* rhombohedral Bi2Te3 (R-3m, No. 166): rev-vdW-DF2 average volume per atom 35.2 A^3/atom [measured: volume = 33.87 Å³/atom (diffraction)]